Experiment gives NdCrO4 (I41/amd) an ordered moment of 0.66 μB (for Cr, 2 K, powder neutron diffraction). r2SCAN+U predicts that NdCrO4 (I41/amd) (remark: 4f moments left out) has a largest local moment of 0.75 μ_B, a magnetisation μ_0M of 0.00 T and an energy by which FM order is favored over the best competing order of -10 meV per magnetic atom.
DFT (r2SCAN) gives NiZr4O28P7 (No. 1) (remark: the magnetic order is undecided) a largest local moment of 2.07 μ_B, a magnetisation μ_0M of 0.10 T and an energy by which FM order is favored over the best competing order of 0.0 meV per magnetic atom.
Measurements on NiLa2O4 (Cmce) find an ordered moment of 1.7 μB (for Ni, roughly, by neutron diffraction). DFT (r2SCAN) predicts that NiLa2O4 (No. 64) has a largest local moment of 1.52 μ_B, a magnetisation μ_0M of 0.00 T and an energy by which FM order is favored over the best competing order of -186 meV per magnetic atom.
DFT (r2SCAN) predicts that PtNi4U (No. 216) has a largest local moment of 0.80 μ_B, a magnetisation μ_0M of 0.02 T and a spin polarization ratio at the Fermi energy (absolute value) of 67 %.
DFT (r2SCAN) gives ScMn6Ga2Ge4 (P-6m2) a largest local moment of 3.23 μ_B, a magnetisation μ_0M of 0.00 T, a spin polarization ratio at the Fermi energy (absolute value) of 0.00 % and an energy by which FM order is favored over the best competing order of -14 meV per magnetic atom.
DFT (r2SCAN) gives PdNi7S16 (No. 148) a largest local moment of 1.34 μ_B and a magnetisation μ_0M of 0.00 T.
DFT (r2SCAN) predicts that RuNi3La4Si4 (No. 115) (remark: the magnetic order is undecided) has a largest local moment of 0.32 μ_B, a magnetisation μ_0M of 0.02 T, a spin polarization ratio at the Fermi energy (absolute value) of 19 % and an energy by which FM order is favored over the best competing order of 0.0 meV per magnetic atom.
r2SCAN+U predicts that MgNiMn3O8 (R-3m) has a largest local moment of 2.69 μ_B, a magnetisation μ_0M of 0.58 T and an energy by which FM order is favored over the best competing order of -16 meV per magnetic atom.
hybrid DFT (HSE06) gives CdCu8Sr15O24 (No. 5) (remark: the magnetic order is undecided) a largest local moment of 0.64 μ_B, a magnetisation μ_0M of 0.00 T and an energy by which FM order is favored over the best competing order of -128 meV per magnetic atom.
r2SCAN+D4 predicts that Th2CI3 (No. 12) (remark: the magnetic order is undecided) has a largest local moment of 0.03 μ_B, a magnetisation μ_0M of 0.01 T and a spin polarization ratio at the Fermi energy (absolute value) of 28 %.
DFT (r2SCAN) predicts that Be4TaZr (No. 216) (remark: the magnetic order is undecided) has a largest local moment of 0.66 μ_B, a magnetisation μ_0M of 0.00 T, a spin polarization ratio at the Fermi energy (absolute value) of 0.00 % and an energy by which FM order is favored over the best competing order of -3 meV per magnetic atom.
DFT (r2SCAN) gives V7TiSr32N32 (No. 1) (remark: the magnetic order is undecided) a largest local moment of 0.03 μ_B and a magnetisation μ_0M of 0.01 T.
DFT (r2SCAN) predicts that MnWP2 (No. 194) has a largest local moment of 2.72 μ_B, a magnetisation μ_0M of 0.00 T, a spin polarization ratio at the Fermi energy (absolute value) of 0.00 % and an energy by which FM order is favored over the best competing order of -31 meV per magnetic atom.
DFT (r2SCAN) gives Co5FeGe3 (No. 193) a largest local moment of 2.84 μ_B, a magnetisation μ_0M of 0.50 T, a spin polarization ratio at the Fermi energy (absolute value) of 36 % and an energy by which FM order is favored over the best competing order of -21 meV per magnetic atom.
DFT (r2SCAN) gives SnMg2Gd (No. 123) a largest local moment of 7.29 μ_B, a magnetisation μ_0M of 0.00 T, a spin polarization ratio at the Fermi energy (absolute value) of 0.00 % and an energy by which FM order is favored over the best competing order of -46 meV per magnetic atom.
r2SCAN+rVV10 gives TiMn2Se6 (No. 164) (remark: the magnetic order is undecided) a largest local moment of 3.27 μ_B, a magnetisation μ_0M of 0.36 T, a spin polarization ratio at the Fermi energy (absolute value) of 66 % and an energy by which FM order is favored over the best competing order of 1 meV per magnetic atom.
hybrid DFT (HSE06) predicts that FeLaTeO6 (No. 149) has a largest local moment of 4.05 μ_B, a magnetisation μ_0M of 0.00 T and an energy by which FM order is favored over the best competing order of -1 meV per magnetic atom.
DFT (r2SCAN) gives Mn2NiS4 (No. 227) a largest local moment of 3.59 μ_B, a magnetisation μ_0M of 0.59 T, a spin polarization ratio at the Fermi energy (absolute value) of 100 % and an energy by which FM order is favored over the best competing order of 68 meV per magnetic atom.
r2SCANh predicts that FeLa16O16Se3S8 (No. 8) (remark: the magnetic order is undecided) has a largest local moment of 2.68 μ_B and a magnetisation μ_0M of 0.05 T.
DFT (r2SCAN) predicts that Al5Mn (No. 189) has a largest local moment of 2.89 μ_B, a magnetisation μ_0M of 0.00 T, a spin polarization ratio at the Fermi energy (absolute value) of 0.00 % and an energy by which FM order is favored over the best competing order of -199 meV per magnetic atom.
DFT (r2SCAN) predicts that Pt2MnSc (No. 123) has a largest local moment of 4.01 μ_B, a magnetisation μ_0M of 0.00 T, a spin polarization ratio at the Fermi energy (absolute value) of 0.00 % and an energy by which FM order is favored over the best competing order of -91 meV per magnetic atom.
DFT (r2SCAN) gives Co3Pd7 (C2/m) a largest local moment of 2.30 μ_B, a magnetisation μ_0M of 0.71 T, a spin polarization ratio at the Fermi energy (absolute value) of 54 % and an energy by which FM order is favored over the best competing order of 33 meV per magnetic atom.
As measured, Sn6Mn6Sm (Immm) has a saturation moment per atom of 1 μB (2 K, magnetization isotherms). DFT (r2SCAN) predicts that Sn6Mn6Sm (No. 191) (remark: 4f moments left out; the magnetic order is undecided) has a largest local moment of 3.79 μ_B, a magnetisation μ_0M of 0.95 T, a spin polarization ratio at the Fermi energy (absolute value) of 25 % and an energy by which FM order is favored over the best competing order of 2 meV per magnetic atom.
DFT (r2SCAN) gives Sn2ZnGd (No. 129) a largest local moment of 7.16 μ_B, a magnetisation μ_0M of 0.00 T, a spin polarization ratio at the Fermi energy (absolute value) of 0.00 % and an energy by which FM order is favored over the best competing order of -10 meV per magnetic atom.
DFT (r2SCAN) predicts that Sn3CoLi2O8 (No. 166) (remark: the magnetic order is undecided) has a largest local moment of 2.59 μ_B, a magnetisation μ_0M of 0.21 T and an energy by which FM order is favored over the best competing order of -3 meV per magnetic atom.
r2SCAN+rVV10 predicts that Sn2CoDy (No. 129) (remark: 4f moments left out) has a largest local moment of 1.12 μ_B, a magnetisation μ_0M of 0.00 T, a spin polarization ratio at the Fermi energy (absolute value) of 0.00 % and an energy by which FM order is favored over the best competing order of -65 meV per magnetic atom.
DFT (r2SCAN) gives Pd2Gd4LiSb (No. 140) a largest local moment of 7.22 μ_B, a magnetisation μ_0M of 0.00 T, a spin polarization ratio at the Fermi energy (absolute value) of 0.00 % and an energy by which FM order is favored over the best competing order of -17 meV per magnetic atom.
r2SCAN+rVV10 predicts that RhMn2Te6 (No. 162) has a largest local moment of 3.60 μ_B, a magnetisation μ_0M of 0.00 T, a spin polarization ratio at the Fermi energy (absolute value) of 0.00 % and an energy by which FM order is favored over the best competing order of -9 meV per magnetic atom.
Experiment gives PtCr (CuAuI type, P4/mmm) an ordered moment of 2.24 μB (for Cr, 300 K, atomically ordered). DFT (r2SCAN) predicts that L10 PtCr has a largest local moment of 3.06 μ_B, a magnetisation μ_0M of 0.00 T, a spin polarization ratio at the Fermi energy (absolute value) of 0.00 % and an energy by which FM order is favored over the best competing order of -429 meV per magnetic atom.
r2SCAN+rVV10 gives ScCo2Ga3 (Cmcm) (remark: the magnetic order is undecided) a largest local moment of 0.60 μ_B, a magnetisation μ_0M of 0.00 T, a spin polarization ratio at the Fermi energy (absolute value) of 0.00 % and an energy by which FM order is favored over the best competing order of -3 meV per magnetic atom.
r2SCAN+U gives Ti2CuO5 (No. 15) a largest local moment of 0.71 μ_B, a magnetisation μ_0M of 0.00 T and an energy by which FM order is favored over the best competing order of -13 meV per magnetic atom.
DFT (r2SCAN) gives Ti3Mn2Au (P4/mmm) a largest local moment of 2.77 μ_B, a magnetisation μ_0M of 0.00 T, a spin polarization ratio at the Fermi energy (absolute value) of 0.00 % and an energy by which FM order is favored over the best competing order of -7 meV per magnetic atom.